Formula & Symmetry & System & Method & Remark & Average volume per atom [Å^3/atom] & experimental value \\
\hline
TaRhNi$_4$ & F-43m & -0.75% (001) biaxial strain & HSE06 & - & 11.8 & - \\
Ti2AlC & R-3m & - & r2SCAN+SOC & - & 13.9 & - \\
Zr$_3$Te$_2$ & I4/mmm & - & rVV10 & - & 26.4 & - \\
SiF$_4$ (silicon tetrafluoride) & I-43m & at a pressure of 4 GPa & r2SCAN+D3(BJ) & - & 12.3 & SiF4 (I-43m) at ambient pressure: volume 15.83 Å³/atom (diffraction) \\
Zr$_3$Ti$_3$AgIn & R3 & - & TM & - & 19.3 & - \\
Fe$_2$NiGa inverse Heusler alloy & - & - & r2SCAN-L & - & 11.7 & Fe2NiGa (Fm-3m): volume 12.07 Å³/atom (diffraction) \\
TiPdAl & P6$_3$/mmc & -1% (0001) biaxial strain & r2SCAN+SOC & - & 15.1 & - \\
ordered Ti$_2$CoAl$_{0.5}$Ga$_{2.5}$ & I4mm & - & HSE06 & doubtful & 14.5 & - \\